alunite (KAl3(SO4)2(OH)6): theory against experiment

Lattice constant c. Calculations give 17.2 Å with r2SCAN0, 18.72 Å with RPBE, 17.02 Å with HSE06+D3, 17.23 Å with r2SCANh, 18.11 Å with BLYP, 17.56 Å with hybrid DFT (HSE06), 17.52 Å with PBE0, 17.38 Å with MS2, 17.73 Å with DFT-PBE, 17.48 Å with revTPSS, 17.11 Å with DFT-PBEsol, 17.11 Å with vdW-DF-cx, 18.5 Å with revPBE and 16.6 Å with DFT (LDA). Experiment gives 17.38 Å (alunite), 17.41 Å (alunite) and 17.39 Å (alunite).

Density. Calculations give 2.83 g/cm³ with DFT (r2SCAN). In the lab it is 2.807 g/cm³ (alunite, X-ray cell) and 2.822 g/cm³ (alunite, 298 K, X-ray).

Volume. Calculations give 9.31 Å³/atom with DFT-PBEsol, 9.21 Å³/atom with r2SCAN+D4, 9.23 Å³/atom with r2SCAN0, 8.8 Å³/atom with DFT (LDA), 9.53 Å³/atom with PBE0, 9.36 Å³/atom with DFT (r2SCAN), 9.54 Å³/atom with AM05, 9.13 Å³/atom with HSE06+D3, 10.04 Å³/atom with BEEF-vdW, 9.85 Å³/atom with DFT-PBE, 9.93 Å³/atom with vdW-DF2, 9.55 Å³/atom with hybrid DFT (HSE06), 9.42 Å³/atom with optB88-vdW and 9.36 Å³/atom with LAK. Experiment gives 9.42 Å³/atom (diffraction) and 9.32 Å³/atom (diffraction).

Lattice constant a. Calculations give 6.988 Å with DFT (r2SCAN), 6.911 Å with DFT (LDA), 7.161 Å with RPBE, 6.999 Å with PBE0, 6.97 Å with SCAN, 6.999 Å with DFT-PBEsol, 7.074 Å with DFT-PBE, 6.947 Å with HSEsol, 7.023 Å with rev-vdW-DF2, 7 Å with hybrid DFT (HSE06), 7.026 Å with optB88-vdW, 6.972 Å with r2SCAN+rVV10, 7.036 Å with revTPSS and 6.99 Å with MS2. Measurements give 6.982 Å (alunite), 6.97 Å (alunite), 6.981 Å (alunite) and 6.96 Å (alunite).

Formation energy. Calculations give -1.803 eV/atom with revPBE+D3, -1.997 eV/atom with DFT (r2SCAN), -1.889 eV/atom with PBE+D3, -1.933 eV/atom with DFT-PBEsol, -1.929 eV/atom with PBE0, -1.885 eV/atom with MS2, -2.188 eV/atom with DFT (LDA), -1.933 eV/atom with rev-vdW-DF2, -1.912 eV/atom with vdW-DF-cx, -1.98 eV/atom with optB88-vdW, -2.018 eV/atom with r2SCANh, -1.92 eV/atom with vdW-DF2, -1.922 eV/atom with hybrid DFT (HSE06) and -1.789 eV/atom with revTPSS. Experiment gives -5169.8 kJ/mol, or -2.0608 eV/atom (formation enthalpy, alunite, 298 K, synthetic, almost stoichiometric) and -5170 kJ/mol, or -2.0608 eV/atom (formation enthalpy, alunite, 298 K).